Crystal & Space group & Case & Method & Volume [Å³/atom] & lab value \\
\hline
SnGe & C2/m & +1.5% biaxial strain in the (010) plane & PET-OMat-S (machine-learned potential) & 24 & - \\
Y3Sc4N7 & R3m & - & PBE & 13 & - \\
SI$_2$ & P4$_2$/mnm & - & LDA & 32 & - \\
PbZrO3 & Amm2 & -2% uniaxial strain along [010] & r2SCAN & 15 & unstrained PbZrO3 (Amm2): volume 14.36 Å³/atom (diffraction) \\
SiSn & Cm & +2% biaxial strain in the (001) plane & PBEsol & 27 & - \\
Mg3ZnO4 & C2/c & - & MACE-MPA-0 (machine-learned potential) & 10 & - \\
Ta$_4$MoWCo$_2$ & P4/mmm & +2.25% biaxial strain in the (110) plane & PBE & 16 & - \\
hexagonal WO3 & P6/mmm & - & PBEsol & 15 & volume 14.99 Å³/atom (diffraction) \\
NbWS$_4$ & P$\bar{6}$m2 & - & PBE+D3(BJ) & 18 & - \\
InGaS$_2$ & P$\bar{6}$m2 & -3% uniaxial strain along [0001] & PBE+D3(BJ) & 23 & - \\
CuC$_2$N$_2$S$_2$ & P$\bar{1}$ & -1% biaxial strain in the (010) plane & PBE+D3(BJ) & 16 & unstrained CuC2N2S2 (P-1): volume 17.25 Å³/atom (300 K, diffraction) \\
PbSiGe$_2$ & P$\bar{4}$m2 & P222 order & PBE & 27 & - \\
Sr$_2$TiSnO$_6$ & Pmm2 & at 2.5 GPa & PET-OMat-S (machine-learned potential) & 13 & - \\
AgCu$_2$Al & Fm$\bar{3}$m & - & PBE & 14 & - \\
hexagonal close-packed Tc & - & - & AM05 & 14 & volume 14.30 Å³/atom (diffraction) \\
In$_3$GaAl$_2$N$_6$ & Cm & +2.4% biaxial strain in the (001) plane & PBEsol & 13 & - \\